Simulation summary

Calculations on BaSb3 (space group C2/m) with r2SCAN yield a density of states within about 0.4 eV of the Fermi level of 0.158 states/eV per atom.
Calculations on CaRhSn2(001) (space group Cmcm) (11.2 Å thick film) with r2SCAN yield a work function of 4.1 eV.
Calculations on Pt3Ni2Al(010) (space group Cmmm) (17.4 Å thick film) with PBEsol yield a density of states within about 0.2 eV of the Fermi level of 1.203 states/eV per atom, a spin polarisation near the Fermi level of -49.91 % and a largest spin moment on one atom of 0.688 μB.
Calculations on ordered In0.2Ga0.8P0.8As0.2(11-20) (space group R3m) (7.9 Å thick film) with r2SCAN yield a surface energy of 0.8 J/m².
Calculations on ZnGa4As4S(11-20) (space group R3m) (7.9 Å thick film) with PBEsol yield an ionization energy of 5.1 eV.
With HSE06, we obtain for a Sn_Si center in CaZnSi (space group P63/mmc) (Sn doping level: 25%) a density of states within about 0.4 eV of the Fermi level of 0.187 states/eV per atom.
Calculations on Sc5HfZn6 (space group Cmmm) with HSE06 (remark: doubtful: it includes the strain energy of another functional's geometry) yield a formation energy of -0.4 eV per atom.
With HSE06, we obtain for Se substituting for P (site 3 of 5) in In5GaP5Sb (space group Pmm2) (1 in 20) a theoretical widest gap near the Fermi level of 0.493 eV and a theoretical gap between filled and empty levels of 0.000 eV.
Calculations on Cd2SnO4 (cadmium stannate) (space group C2/m) with LDA (remark: without LO-TO splitting) yield a highest zone-center phonon of 633 cm⁻¹.
With PBEsol, we obtain for an Al_V center in B2 VRu (site fraction 1/16) (remark: doubtful) a density of states within about 0.4 eV of the Fermi level of 1.421 states/eV per atom.
With HSEsol, we obtain for a Hf_Zr center (14-fold site) in Zr6TiBi2 (space group P-62m) (Hf doping level: 8.33%) a density of states within about 0.4 eV of the Fermi level of 0.526 states/eV per atom.
Calculations on a Cl_i⁰ center in Sc7CoCl12 (space group R-3) (periodic cell with 40 atoms) with LDA (remark: doubtful: the moment doesn't fit the electron count, so bands are partly filled on this k-mesh) yield a net spin moment of the cell of 0.691 μB and a largest spin moment on one atom of 0.107 μB.
With r2SCAN+rVV10, we obtain for a V_Ni⁰ center in TiRuNiAl (space group F-43m) (periodic cell with 32 atoms) a density of states within about 0.4 eV of the Fermi level of 0.527 states/eV per atom.
Calculations on Mo substituting for W in WPt3 (space group P63/mmc) (1 in 6) with r2SCAN+SOC yield a density of states within about 0.4 eV of the Fermi level of 0.611 states/eV per atom.
Calculations on Ga2SiS (space group I-42d) with HSE06 yield a shear modulus (Hill average) of 40.27 GPa, a Young's modulus (Hill average) of 101.9 GPa, an elastic constant C11 of 106.5 GPa, an elastic constant C12 of 57.54 GPa, an elastic constant C13 of 51.91 GPa and an elastic constant C33 of 114.3 GPa.
Calculations on the (001) surface of Rh5NiIn6 (space group P2/m) (13.7 Å film) with PET-OMat-S (machine-learned potential) yield a surface energy of 0.9 J/m².
Calculations on a Sn_Ti⁰ center (next to 4 S and 2 Se) in a sheet of TiSnS3Se (periodic cell with 36 atoms) with r2SCAN+rVV10 yield a theoretical widest gap near the Fermi level of 0.689 eV and a theoretical gap between filled and empty levels of 0.689 eV.
With r2SCAN+rVV10, we obtain for a Te_Mo⁰ center (site 1 of 3) in TaMo3Se6Te2 (space group Cm) (24-atom supercell, elemental reference states) a formation energy of 4.1 eV.
With r2SCAN, we obtain for V2Mo3Cr4 (space group P-3m1) a formation energy of 0.1 eV per atom.
Calculations on Li2CaI4(010) (space group C2/m) (11.4 Å thick film) with r2SCAN yield an ionization energy of 6.1 eV.
With r2SCAN, we obtain for the (10-10) surface of Hf2VC3 (space group P-3m1) (8.2 Å film) a work function of 3.3 eV.
With HSE06, we obtain for an Ag_Au center in HfZr2PtAu2Al3 (space group Amm2) (Ag doping level: 25%) a density of states within about 0.4 eV of the Fermi level of 0.307 states/eV per atom.
With r2SCAN, we obtain for Au substituting for Pd (next to 6 Ni and 6 Pd) in Co7Pd2Ni5 (space group P3m1) (16.7% Au) a density of states within about 0.4 eV of the Fermi level of 0.974 states/eV per atom, a spin polarisation near the Fermi level of -69.96 %, a net spin moment of the cell of 50.48 μB and a largest spin moment on one atom of 1.994 μB.
With HSE06, we obtain for a neutral Se-on-Sn antisite (next to 4 S and 2 Se) in VSn3S6Se2 (space group Cm) (24-atom cell) a theoretical widest gap near the Fermi level of 1.118 eV, a theoretical gap between filled and empty levels of 1.118 eV, a net spin moment of the cell of 2 μB and a largest spin moment on one atom of 1.778 μB.
With PET-MAD-S 1.6+D3(BJ) (machine-learned potential), we obtain for the (11-20) face of SrTiF6 (strontium hexafluorotitanate) (space group R-3m) (14.3 Å thick film) a surface energy of 0.3 J/m².
With HSE12s, we obtain for Bi2Te2Se(010) (space group P21/m) (6.5 Å thick film) (remark: doubtful: the cell's symmetry or starting geometry may have kept it from a lower structure) a theoretical band gap of 0.9 eV. Experimentally, bulk Bi2Te2Se (kawazulite, rhombohedral tetradymite-type, R-3m) has a band gap of 0.3 eV (single crystal, 295 K, infrared reflectance with Kramers-Kronig analysis).
With HISS, we obtain for a V_S⁰ center (site 6 of 7) in a sheet of Nb2Mo3S7Se3 (periodic cell with 30 atoms) (remark: doubtful) an ionization energy of 6.5 eV.
With PET-OMAD-S (machine-learned potential), we obtain for GaAlBAs3 (space group Cm) a volume of 19 Å³ per atom.
Calculations on the (001) face of Mo2BC (molybdenum borocarbide) (space group Cmcm) (9.1 Å thick film) with PBEsol yield a work function of 4.5 eV.
With r2SCAN+SOC, we obtain for a neutral Al vacancy (site 2 of 2) in BaPtAl2 (space group R3m) (32-atom cell) a density of states within about 0.4 eV of the Fermi level of 0.608 states/eV per atom.
With r2SCAN+rVV10+SOC, we obtain for a V_Se⁰ center (next to 2 Mg, 3 Pb and 1 Sn) in MgPb2SnSe4 (space group P-1) (32-atom supercell, elemental reference states) (remark: doubtful: it includes the strain energy of another functional's geometry) a formation energy of 2.4 eV.
Calculations on ordered Zr0.5Ti1.5Ge(100) (space group I4mm) (3.7 Å thick film) with PBEsol yield a surface energy of 2.2 J/m².